Calculated properties

With EAM (force field), we obtain for A15 Mo3Al (space group No. 223) an average volume per atom of 16 Å3/atom.

With DFT-PBEsol, we obtain for cubic CuIr7 (space group No. 225) (ε_biax = -2% in the (001) plane) a ΔE vs. the undeformed cell of 18.96 meV/atom and a direction-averaged in-plane stress σ_ip (positive for tension) of -11.41 GPa.

Calculations on monoclinic C4H8N2O3 (space group No. 4) with HSE06+BSE yield a binding energy E_bind of the lowest momentum-direct exciton of 2.913 eV, a lowest bright exciton energy of 5.153 eV and a refractive index at λ = 589 nm from the Bethe–Salpeter equation of 1.709.

With DFT-PBEsol, we obtain for Pb3Se2Te (space group P31m) a formation energy of -0.3 eV/atom.

With DFT-HSE06, we obtain for tetragonal Tl2PbF2I4 (space group No. 139) (remark: doubtful: two programs disagree under PBEsol) a calculated energy gap of 1.2 eV.

With PET-MAD-S 1.6 (machine-learned potential), we obtain for In2GeS5 (space group P1) (remark: without LO-TO splitting) a highest-frequency Γ mode without LO–TO splitting of 422 1/cm.

Calculations on rhombohedral MgScAu4Zn2 (space group No. 166) (R-3m ordering, 50% unlike pairs) with DFT-r2SCAN yield a formation energy of -0.5 eV/atom.

Calculations on BaSe (space group Pm-3m) with MS-B86bl yield an average volume per atom of 32 Å3/atom. When BaSe (Fm-3m) is measured, the volume is 35.94 Å³/atom (diffraction).

Calculations on rhombohedral TaCu (space group No. 166) with ADP (force field) (remark: doubtful: it relaxed to a cell whose proportions differ from the given one's by over 8%) yield a Debye characteristic temperature from elastic data of 291.5 K.

With DFT-HSE06, we obtain for monoclinic Mg2Mn2S3Se (space group No. 8) a minimum first-shell coordination distance d_min of Mn of 2.436 Å and a largest Mn–ligand distance in the first coordination shell of 2.531 Å.

Calculations on HfTiZr4Ga4 (space group P4/m) with DFT-r2SCAN yield a formation energy of -0.6 eV/atom.

Calculations on tetragonal CsRb3Pd2H8 (space group No. 81) (at p = 4 GPa) with HSEsol yield a calculated energy gap of 4.1 eV.